Simulation summary

| crystal | space group | case | theory | remark | result | experiment |
|---|---|---|---|---|---|---|
| CrF2 | P21/c | - | r2SCAN | - | net spin moment 1.33 μB/atom | - |
| monoclinic VHf2N3 | P2/m, monoclinic | -1.2% (001) biaxial strain | MACE-MPA-0 (machine-learned potential) | - | E_strain 3.956 meV/atom; mean in-plane normal stress in the tension-positive convention -4.861 GPa | - |
| NaSbF6 | Fm-3m | - | PBEsol | - | mean electronic dielectric constant ε_∞ 1.759; zero-frequency electronic refractive index (directional average) 1.326; birefringence (n_e − n_o) 0.000; softest optical mode frequency at q = 0 (negative if unstable) -26.15 1/cm | - |
| tetragonal Zn4SSeTe2 | P4/mmm, tetragonal | - | SevenNet-l3i5 (machine-learned potential) | without LO-TO splitting | highest Γ-point phonon frequency 179 1/cm | - |
| cubic OsZnBa2O6 | Fm-3m, cubic | - | PBE | - | net spin moment 0.20 μB/atom | - |
| tetragonal ZrSiO4 | P-4m2, tetragonal | - | LAK | - | m_h* (harmonic average over directions) 1.821 m0 | - |
| rhombohedral Mn2FeCuO6 | R3, rhombohedral | - | r2SCAN | - | net spin moment 0.10 μB/atom | - |
| monoclinic Al3Ga2InN6 | Cm, monoclinic | - | HSE06@PBE | - | theoretical minimum vertical band gap 3.133 eV | - |
| trigonal ordered CuS0.5Se0.5 | P3m1, trigonal | -1% (0001) biaxial strain | PBE | - | N(E) within ~0.4 eV of E_F 0.317 states/eV per atom | - |
| Co3Fe2VO8 | R-3m | - | PBE+U | - | cell parameter a 5.961 Å; lattice parameter c 14.77 Å | - |
| monoclinic Cu5Ni3Pt2 | C2/m, monoclinic | uniaxially strained by -3% along [100] | PET-OMat-S (machine-learned potential) | - | E_strain 7.721 meV/atom; uniaxial stress (+ tensile, − compressive) -6.657 GPa | - |
| monoclinic AlGa2ScO6 | Cm, monoclinic | at 2.5 gigapascals | GLLB-SC | doubtful | m_h* (harmonic average over directions) 1.386 m0 | - |
| W3VS7Se | P3m1 | - | LDA | - | N(E) within ~0.4 eV of E_F 0.223 states/eV per atom; max. atomic spin moment m_s 0.000 μB; spin polarization near the Fermi level -7.98 % | - |
| beta-Si3N4 | P63/m | at 10 GPa | GFN1-xTB (tight binding) | - | volume per atom 10.8 A^3/atom | Si3N4 (P63/m) at ambient pressure: volume = 10.39 Å³/atom (200 K, diffraction) |
| Ba2Hf7S16 | R-3 | - | PBEsol | - | crystallographic density D_x 6.124 g/cm³; avg. NN distance r_NN 2.567 Å; cell parameter a 7.816 Å; lattice parameter c 31.32 Å; first-shell ⟨d⟩ at the S site 2.844 Å | - |
| elpasolite YLiCs2Cl6 | Fm-3m, cubic | uniaxially strained by -2.4% along [001], zero transverse strain | PET-OMat-S (machine-learned potential) | - | E_strain 1.534 meV/atom; uniaxial stress (+ tensile, − compressive) -0.734 GPa | - |
| tetragonal ordered Sn0.25Si0.25Ge0.5 | I-42d, tetragonal | uniaxially strained by +2% along [001] | PET-MAD-S 1.6 (machine-learned potential) | - | E_strain 2.093 meV/atom; uniaxial stress (+ tensile, − compressive) 1.380 GPa | - |
| tetragonal Ge3ZrO8 | P-4m2, tetragonal | - | r2SCAN | - | crystallographic density D_x 5.872 g/cm³; avg. NN distance r_NN 1.866 Å; cell parameter a 3.308 Å; lattice parameter c 11.29 Å; ⟨d⟩ from the Ge site to its 4 NNs 1.840 Å | - |
| K2SeBr6 | Fm-3m | -1% uniaxial strain along [110] | LDA | - | volume per atom 28.4 A^3/atom | unstrained K2SeBr6 (Fm-3m): volume = 30.91 Å³/atom (diffraction) |
| orthorhombic TiSnPb2O6 | Pmm2, orthorhombic | +1.6% (001) biaxial strain | PBE | - | cell parameter a 3.937 Å; b 7.871 Å; lattice parameter c 4.745 Å; crystallographic density D_x 7.645 g/cm³; avg. NN distance r_NN 2.050 Å; shortest bond length from Ti to its first coordination sphere 1.734 Å | - |
| tetragonal Al3PAs2 | I-4m2, tetragonal | - | PBEsol | - | volume per atom 22.0 A^3/atom | - |
| orthorhombic IrHf2VO8 | Imm2, orthorhombic | at 10 gigapascals | MACE-MPA-0 (machine-learned potential) | - | volume per atom 11.3 A^3/atom | - |
| MoSe2 | - | 2D slab | RPBE | without LO-TO splitting | highest Γ-point phonon frequency 328 1/cm | - |
| monoclinic Zn2Sn3MgO6 | Pm, monoclinic | - | MACE-MPA-0+D3(BJ) (machine-learned potential) | without LO-TO splitting | highest Γ-point phonon frequency 524 1/cm | - |